Computed values

spinel V2CuS4 by r²SCAN+rVV10 => V/N 17 Å³ per atom
orthorhombic nickel monoboride in No. 63 by DFT-PBEsol => V/N 8 Å³ per atom [expt.: volume 8.02 Å³/atom (diffraction)]
rhombohedral thallium arsenic selenide in No. 160 by rev-vdW-DF2 => second-order elastic constant C33 30.9 GPa, second-order elastic constant C44 7.4 GPa, second-order elastic constant C66 6.6 GPa [expt.: C33 37.2 GPa (acoustic velocity), C44 8.15 GPa (acoustic velocity)]
perovskite rubidium trifluoromanganate by PBEsol+U (remark: on the crystal relaxed again in that) => low-frequency dielectric constant 9 [expt.: static permittivity 9.02 (300 K, from infrared reflection analysis, infrared reflectivity)]
tetragonal AISe by HSEsol => lattice parameter a 6.083 Å, lattice constant c 11.749 Å [expt.: a = 6.09, c = 11.69 Å (experiment)]
B2 AgY by DFT-HSE06 => lattice parameter a 3.643 Å [expt.: a = 3.61 Å (diffraction)]
CaCu5-type lanthanum pentanickel in No. 191 by AM05 => lattice parameter a 4.909 Å, lattice constant c 3.920 Å [expt.: a = 5.013, c = 3.983 Å]
hcp hafnium metal in No. 194 by PBE+D3 => bulk modulus 112 GPa [expt.: bulk modulus 109 GPa (hcp, polycrystal, 298 K)]